Compound, Space group, Case, Method, Remark, Result, experimental value
FrRb2Br3(10-10) surface, P-3m1, slab thickness = 12.8 Å, PET-MAD-S 1.6 (machine-learned potential), -, surface energy 0.27 J/m2, -
Ba2VN3, Cmce, "Ge(N) (site 2 of 3), 1 out of 12", r²SCAN, -, lattice constant a 5.924 Å; lattice constant b 11.87 Å; lattice constant c 13.47 Å; mean distance from the doped site to its nearest neighbour 2.396 Å; change in volume per atom 7.022 %, -
Y5Ge6, Cmmm, "Ga substituting for Ge (9-fold site), 8.33% Ga", r²SCAN, "doubtful: the cells may differ in a second way, such as a distortion that only some of them made, so their differences needn't come from the stated change", lattice constant a 3.986 Å; lattice constant b 29.18 Å; lattice constant c 4.270 Å; mean distance from the doped site to its 9 nearest neighbours 2.959 Å; change in volume per atom 0.945 %, -
K2NiF4-type Ca2SiO4, I4/mmm, "Er substituting for Ca, 1 in 10", r²SCAN, doubtful, calculated widest gap near the Fermi level 0.844 eV, -
TaCo4Al5(101) surface, P4/mmm, slab thickness = 5.6 Å, GGA-PBEsol, -, work function 4.20 eV, -
Nb2WCrC2(110) surface, P4mm, slab thickness = 8.9 Å, HSE, -, work function 4.46 eV, -
ceria (CeO2), Fm-3m, "(111) surface, 12.5 Å film", r²SCAN, -, ionization potential 6.56 eV, "CeO2 (Fm-3m): ionisation energy 7.7 eV (film, (111) face, photoelectron spectroscopy)"
SrAgSi, I-4m2, "neutral Vac(Sr) (next to 8 Ag and 4 Si), 30-atom host supercell", GGA-PBEsol, -, density of states within about 0.4 eV of the Fermi level 0.522 states/eV per atom, -
iron pyroborate, P-1, "Si(B) (site 1 of 2), 1 out of 8", HSE, -, net spin moment of the cell 31 μB; largest spin moment on one atom 3.620 μB, -
Mg2InN(11-20) surface, R-3m, slab thickness = 4.8 Å, HSE, -, density of states within about 0.2 eV of the Fermi level 0.254 states/eV per atom, -
D03 triiron aluminide, -, "Ga(Fe) (next to 8 Fe), 16.7% Ga doping", HSE12s, "doubtful: the cells may differ in a second way, such as a distortion that only some of them made, so their differences needn't come from the stated change", density of states within about 0.4 eV of the Fermi level 0.243 states/eV per atom; spin polarisation near the Fermi level -24.51 %; net spin moment of the cell 13.98 μB; largest spin moment on one atom 3.188 μB, -
YbSb2O4Br, P4/mmm, -, SevenNet-0 (machine-learned potential), -, volume 16.2 Å³/atom, -
MgCdSeTe(11-20) surface, R3m, slab thickness = 8.8 Å, r²SCAN, -, electron affinity 3.50 eV, -
Rh2NiAl(110) surface, Fm-3m, slab thickness = 10.4 Å, HISS, -, density of states within about 0.2 eV of the Fermi level 0.215 states/eV per atom; spin polarisation near the Fermi level -21.77 %; largest spin moment on one atom 1.427 μB, -
CrRh, P4/mmm, "(110) surface, 9.2 Å film", GGA-PBEsol, doubtful: the reference from which the result counts may be unsound, surface energy 2.83 J/m2, -
NbFe4Pt5, P4/mmm, -, MGGAC, -, density of states within about 0.2 eV of the Fermi level 0.656 states/eV per atom; spin polarisation near the Fermi level -40.36 %; largest spin moment on one atom 3.313 μB, -
Ni4Ag5, I4/mmm, -, HSE, -, calculated band gap 0.00 eV, -
FrAuSe(100) surface, Cmcm, slab thickness = 3.6 Å, GGA-PBEsol, -, surface energy 0.17 J/m2, -
Y5S7, C2/m, "neutral Vac(S) (site 4 of 4), 36-atom host supercell", DFT-LDA, -, density of states within about 0.4 eV of the Fermi level 0.241 states/eV per atom, -
Sn4PtS9Se, Cm, "ultrathin sheet, layer count 1", DFT-LDA, -, calculated smallest direct gap 1.453 eV, -
Ca2GeS4(001) surface, Fddd, slab thickness = 11.3 Å, HSE, -, electron affinity 3.50 eV, -
Nb6FeSn2, P31m, "neutral Sn-on-Nb antisite (14-fold site), 27-atom cell, from the pure elements", SOGGA, doubtful: it includes the strain energy of another functional's geometry, formation energy 0.11 eV, -
Nb3In, Pm-3n, -, optB88-vdW, -, density of states within about 0.4 eV of the Fermi level 1.357 states/eV per atom, -
Rh4Pt, I4/m, "(100) surface, 9.0 Å film", PET-OMat-S (machine-learned potential), -, surface energy 2.34 J/m2, -
MgZn2Se2Te, Cm, "(010) surface, 6.2 Å film", MS0, doubtful: it includes the strain energy of another functional's geometry, surface energy 0.41 J/m2, -
NaAgZn2In2S6, Pm, -, r²SCAN, -, volume 23.4 Å³/atom, -
In2Al2N3P(11-20) surface, P3m1, slab thickness = 8.5 Å, r²SCAN, -, ionization potential 4.72 eV, -
Hf3ZrNb2N6, P-6m2, "neutral Hf(Zr), 48-atom host supercell", HSE, -, density of states within about 0.4 eV of the Fermi level 0.269 states/eV per atom, -
trinickel silicide, Pm-3m, "Ti(Ni), 1 out of 24", r2SCAN+rVV10, -, substitution energy 0.08 eV, -
Cu2AlBS4(100) surface, I-4, slab thickness = 7.6 Å, MS1, -, electron affinity 4.14 eV, -
CoOsF6, R-3, "Cr(Co), 1 out of 4", r²SCAN, -, lattice constant a 5.006 Å; lattice constant c 13.86 Å; mean distance from the doped site to its 6 nearest neighbours 1.931 Å; change in volume per atom -0.709 %, -
CsSnFBr2(010) surface, P21/m, slab thickness = 6.6 Å, r2SCAN+D3(BJ)+SOC, "doubtful: the cells may differ in a second way, such as a distortion that only some of them made, so their differences needn't come from the stated change", ionization potential 5.95 eV, -